compound & space group & system & method & theoretical energy band gap [eV] & observed \\
\hline
Cu6Zn3As4S12 & #1 & - & HSE06 & 1.8 & - \\
BaGa2SiSe6 & P1 & start: r²SCAN & GW (G0W0 from r2SCAN) & 3.7 & BaGa2SiSe6 (alloy, R3): band gap = 2.88 eV \\
thortveitite-type indium pyrosilicate & - & - & HSE06 & 4.7 & - \\
Pb2Ti3O8 & #12 & - & HSE06 & 2.8 & - \\
Mg2GeO4 & Pnma & - & DD-r2SCANH with spin-orbit coupling & 7.4 & Mg2GeO4 (spinel, Fd-3m): optical gap = 5.1 eV (film, spectroscopic ellipsometry) \\
CdZn4Se4S & R3m & - & HSE06 & 2.2 & - \\
Na4Ca2MgGe2N6 & #12 & - & HSE06 & 2.9 & - \\
Cu2MgGeTeSe3 & #8 & - & HSE06 & 1.1 & - \\